r²SCAN run on Zr3Pd2CuZn3 in P-62m finished: elastic constant C11 = 195 GPa, elastic constant C12 = 97.5 GPa, elastic constant C13 = 121 GPa, elastic constant C33 = 159 GPa, elastic constant C44 = 67.9 GPa
HSE run on KTlAgCl6 in C2 finished: calculated min. direct gap = 1.73 eV, calculated band gap in the presence of spin-orbit coupling = 1.63 eV
HSE run on Ba2La2CoTe2O12 in R-3 finished: magnitude of the largest Co magnetic moment within atomic spheres = 2.63 Bohr magnetons; vs measured: ordered moment = 0.63 μB (for Co, 1.6 K, powder neutron diffraction)
r²SCAN run on Pd5CuBi2 in Pmma finished: average Bader charge of Pd = -0.26 e, average Bader charge of Cu = 0.18 e, average Bader charge of Bi = 0.57 e